DFT results

* Au2AgSb in P-6m2: WC density of states within about 0.2 eV of the Fermi level 0.325 states/eV per atom, mean Fermi velocity 10.68 10⁵ m/s
* CuZnO<sub>2</sub> in R-3m: PBE density of states within about 0.2 eV of the Fermi level 0.548 states/eV per atom, mean Fermi velocity 2.348 10⁵ m/s, spin polarisation near the Fermi level -87.07 %, largest spin moment on one atom 0.586 μB
* TiYAl<sub>2</sub>O<sub>6</sub> in P4/mmm: optB88-vdW density of states within about 0.2 eV of the Fermi level 0.234 states/eV per atom, spin polarisation near the Fermi level 99.80 %, largest spin moment on one atom 1.014 μB
* Au<sub>2</sub>Cu<sub>2</sub>In<sub>3</sub>Sn in Pmm2: r²SCAN density of states within about 0.2 eV of the Fermi level 0.305 states/eV per atom
* Ni2MnGa in Fm-3m: PBE density of states within about 0.2 eV of the Fermi level 0.690 states/eV per atom, mean Fermi velocity 4.289 10⁵ m/s, spin polarisation near the Fermi level -33.96 %, largest spin moment on one atom 3.414 μB [measured: ordered moment 2.27 μB (for Mn, 230 K, Mn on Mn site)]
* TaIrCo<sub>2</sub> in P4/mmm: MS2 density of states within about 0.2 eV of the Fermi level 0.482 states/eV per atom, mean Fermi velocity 3.803 10⁵ m/s
* Ge<sub>2</sub>Si<sub>3</sub>C<sub>3</sub>Sn<sub>2</sub> in R3m, (0001)-plane biaxial strain: +1.6%: PBE density of states within about 0.2 eV of the Fermi level 0.101 states/eV per atom, energy relative to the unstrained cell 5.948 meV/atom, mean in-plane stress, positive in tension 3.442 GPa
* Sr<sub>2</sub>TiIrS<sub>6</sub> in I4/m: PW91 density of states within about 0.2 eV of the Fermi level 0.437 states/eV per atom
* TaNb<sub>2</sub>Te<sub>6</sub>, 2D form: PBE density of states within about 0.2 eV of the Fermi level 0.671 states/eV per atom
* Pt2CuAl in P4/mmm, +3% uniaxial strain along [110]: revTPSS density of states within about 0.2 eV of the Fermi level 0.173 states/eV per atom, mean Fermi velocity 6.486 10⁵ m/s
* Mg<sub>3</sub>Ir in P6<sub>3</sub>/mmc, (0001) in-plane biaxial strain of +4.5%, no out-of-plane cell relaxation: PBEsol density of states within about 0.2 eV of the Fermi level 0.373 states/eV per atom, energy relative to the unstrained cell 44.28 meV/atom, mean in-plane stress, positive in tension 7.707 GPa
* TaC in P3m1: r²SCAN density of states within about 0.2 eV of the Fermi level 0.412 states/eV per atom
* MoTaS2Se2 in P-6m2, +3% shear strain between [11-20] and [1-100]: LDA density of states within about 0.2 eV of the Fermi level 0.443 states/eV per atom
* Si<sub>7</sub>C in P-43m, (111)-plane biaxial strain: -0.8%: optB88-vdW density of states within about 0.2 eV of the Fermi level 0.039 states/eV per atom
* B2 MgSc, uniaxial strain ∥ [110]: +2%, transverse dimensions constant: r²SCAN+rVV10 density of states within about 0.2 eV of the Fermi level 1.076 states/eV per atom, mean Fermi velocity 3.584 10⁵ m/s, energy relative to the unstrained cell 3.271 meV/atom, uniaxial stress, positive in tension 2.252 GPa
* VTi2GeSi5 in I4mm: PW91 density of states within about 0.2 eV of the Fermi level 0.689 states/eV per atom
* NiCu<sub>2</sub>Zn in P4/mmm, uniaxial [001] strain of -3%: r²SCAN density of states within about 0.2 eV of the Fermi level 0.268 states/eV per atom, mean Fermi velocity 6.810 10⁵ m/s, energy relative to the unstrained cell 3.789 meV/atom, uniaxial stress, positive in tension -3.320 GPa
* WN in P6<sub>3</sub>mc, (0001) in-plane biaxial strain of +3%, no out-of-plane cell relaxation: PBEsol density of states within about 0.2 eV of the Fermi level 0.771 states/eV per atom, mean Fermi velocity 3.531 10⁵ m/s, energy relative to the unstrained cell 38.16 meV/atom, mean in-plane stress, positive in tension 16.55 GPa
* Sc<sub>2</sub>MnFeSi<sub>2</sub> in P-4m2, cell parameters taken from La<sub>2</sub>MnFeSi<sub>2</sub>: revTPSS density of states within about 0.2 eV of the Fermi level 1.009 states/eV per atom
* AgAuO in P4/mmm, P = 2.5 GPa: r²SCAN density of states within about 0.2 eV of the Fermi level 0.220 states/eV per atom, mean Fermi velocity 7.699 10⁵ m/s
* HfTaS3Te in P3m1, at 0.5 gigapascals: PBE+D3(BJ) density of states within about 0.2 eV of the Fermi level 0.490 states/eV per atom
* ordered Zr<sub>0.5</sub>Ti<sub>0.5</sub>Si in Pmc2<sub>1</sub>, uniaxial strain ∥ [001]: +2%, transverse dimensions constant: PBEsol density of states within about 0.2 eV of the Fermi level 0.311 states/eV per atom, energy relative to the unstrained cell 4.346 meV/atom, uniaxial stress, positive in tension 4.381 GPa
* Pd<sub>3</sub>AlPb<sub>2</sub>Br<sub>2</sub> in Imm2: rev-vdW-DF2 (remark: doubtful: the k-mesh, or the interpolation on it, may be too coarse) density of states within about 0.2 eV of the Fermi level 0.350 states/eV per atom
* LaCoInGa in Cmmm: rSCAN density of states within about 0.2 eV of the Fermi level 0.844 states/eV per atom
* InMnO<sub>3</sub> in P6<sub>3</sub>/mmc: PBE+U (remark: not the ground state) density of states within about 0.2 eV of the Fermi level 0.071 states/eV per atom, spin polarisation near the Fermi level 100 %, largest spin moment on one atom 3.489 μB [measured: InMnO3 (hexagonal manganite, P63cm): ordered moment 3.25 μB (for Mn, 1.5 K, neutron powder diffraction)]
* MnFeAs in P-62m, +1% biaxial strain in the (0001) plane: PBEsol density of states within about 0.2 eV of the Fermi level 0.660 states/eV per atom, spin polarisation near the Fermi level -62.73 %, largest spin moment on one atom 2.934 μB [measured: unstrained MnFeAs (tetragonal, P4/nmm): ordered moment 3.6 μB (for Mn, 290 K)]
* WVS4, 2D slab, ε_biax = -3% in plane: r²SCAN density of states within about 0.2 eV of the Fermi level 0.506 states/eV per atom
* InAl3As4 in P2/m, at 2.5 GPa: r²SCAN+D3(BJ) density of states within about 0.2 eV of the Fermi level 0.210 states/eV per atom
* Pt<sub>6</sub>ZnIn in P4/mmm: WC density of states within about 0.2 eV of the Fermi level 0.845 states/eV per atom
* LiZr<sub>2</sub>S<sub>4</sub> in C2/m, (100) in-plane biaxial strain of -3.6%, no out-of-plane cell relaxation: PBE density of states within about 0.2 eV of the Fermi level 0.281 states/eV per atom, energy relative to the unstrained cell 29.02 meV/atom, mean in-plane stress, positive in tension -6.758 GPa
* IrPt<sub>2</sub>NiSi<sub>2</sub> in R-3m: PBE density of states within about 0.2 eV of the Fermi level 0.601 states/eV per atom
* Mg<sub>2</sub>HgSn<sub>2</sub>S<sub>5</sub> in I4/mmm: SCAN (remark: doubtful) density of states within about 0.2 eV of the Fermi level 0.172 states/eV per atom